Computed values

formula	symmetry	case	method	remark	volume [Å³ per atom]	experiment
LaRu$_3$Si$_2$	P6/mmm, hexagonal	[0001] axis strained uniaxially by -3%	PBE	-	16.9	unstrained LaRu3Si2 (P63/m): volume 16.55 Å³/atom (diffraction)
hexagonal-diamond Ge	P63/mmc	at 1.5 GPa	Tersoff (force field)	-	22.2	Ge (Fd-3m) at ambient pressure: volume 22.63 Å³/atom (diffraction)
CrCu$_2$LiO$_3$	P4$_2$/mnm, tetragonal	-	PBE+U	-	11.3	-
Ba$_2$O$_6$TiZr	Fm-3m, cubic	pressure: 10 GPa	PBE	-	13.2	-
Al$_2$Mo$_3$Nb$_3$	R32, rhombohedral	+1% (0001) biaxial strain	PET-OMat-S (machine-learned potential)	-	16.7	-
Ag$_5$O$_6$Pb$_2$	P-31m, trigonal	-	SevenNet-0 (machine-learned potential)	-	16.0	volume 15.13 Å³/atom (diffraction)
stannite-type Cu$_2$S$_4$SnZn	-	-	LDA	-	18.9	Cu2S4SnZn (I-4): volume 20.02 Å³/atom (293 K, diffraction)
WC-type MoP	-	+1.2% (0001) biaxial strain	PBE	-	14.8	unstrained MoP (P-6m2): volume 14.35 Å³/atom (diffraction)
Ge$_2$SeSn$_2$Te$_3$	Cm, monoclinic	-	PBE	-	29.5	-
La2AuSn3Si3	Amm2	at 1 GPa	PBEsol	-	23.2	-
Ni$_2$PdPtSi$_4$	Pm, monoclinic	[010] axis strained uniaxially by +0.75%	PBEsol	-	13.3	-
Mo$_2$Si$_8$TaW	Pmmm, orthorhombic	+0.75% (100) biaxial strain	PET-OMat-S (machine-learned potential)	-	14.0	-
Ga4P2AsSb	R3m	-	r2SCAN+SOC	-	22.9	-
LuNbO$_8$Si$_2$	I-4m2, tetragonal	+3% (001) biaxial strain	LDA	-	11.1	-
monoclinic HfO$_2$	-	-	PBE	-	11.8	volume 11.53 Å³/atom (diffraction)
ScTaGa2As2	F222	+0.5% biaxial strain in the (100) plane	SevenNet-l3i5 (machine-learned potential)	-	18.0	-
O$_5$Rb$_2$Zr$_2$	P4/mmm, tetragonal	-	SevenNet-l3i5 (machine-learned potential)	-	17.3	-
Cu$_3$Ni$_3$Sn$_2$	Pm, monoclinic	+1.5% (001) biaxial strain	PET-OMat-S (machine-learned potential)	-	13.8	-
Se$_4$SnTa	P-3m1, trigonal	-	PBE+D3(BJ)	-	23.3	-
AgFeOTe	R3m, rhombohedral	-	PET-OMat-S (machine-learned potential)	not the ground state	21.0	-
HfO$_8$Zr$_3$	Pmm2, orthorhombic	-	LDA	-	10.7	-
Al$_5$AsSb$_4$	Imm2, orthorhombic	-	PBE	-	28.8	-
F$_6$LiSb	R-3, rhombohedral	-	PBEsol	-	13.2	-
Ba$_2$O$_6$SnZr	P4/mmm, tetragonal	-	MACE-MPA-0 (machine-learned potential)	-	15.0	-
MnO$_2$Zn	Pmc2$_1$, orthorhombic	-1% (001) biaxial strain	optB88-vdW	-	12.7	-
Ce2CdHgO6	R32	+1.2% biaxial strain in the (11-20) plane	CHGNet 0.3.0+D3(BJ) (machine-learned potential)	-	15.6	-
InLiO	P4/mmm	at 10 GPa	PET-MAD-S 1.6 (machine-learned potential)	-	12.0	-
InN$_4$Sc$_3$	C2/c, monoclinic	-	PBE	-	11.9	-
As$_5$Ga$_2$In$_3$	R3m, rhombohedral	+1.6% (11-20) biaxial strain	PET-OMat-S (machine-learned potential)	-	28.0	-
rhombohedral graphite (C)	R-3m	started as C2/m	GFN1-xTB (tight binding)	-	8.5	volume 8.74 Å³/atom (diffraction)
Al$_3$O$_4$	Imma, orthorhombic	-	MACE-MPA-0 (machine-learned potential)	doubtful: it relaxed to a cell whose proportions differ from the given one's by over 8%	9.6	-
Al$_3$CuIn$_2$O$_8$	Cm, monoclinic	+1.6% (001) biaxial strain	MACE-MPA-0 (machine-learned potential)	-	11.5	-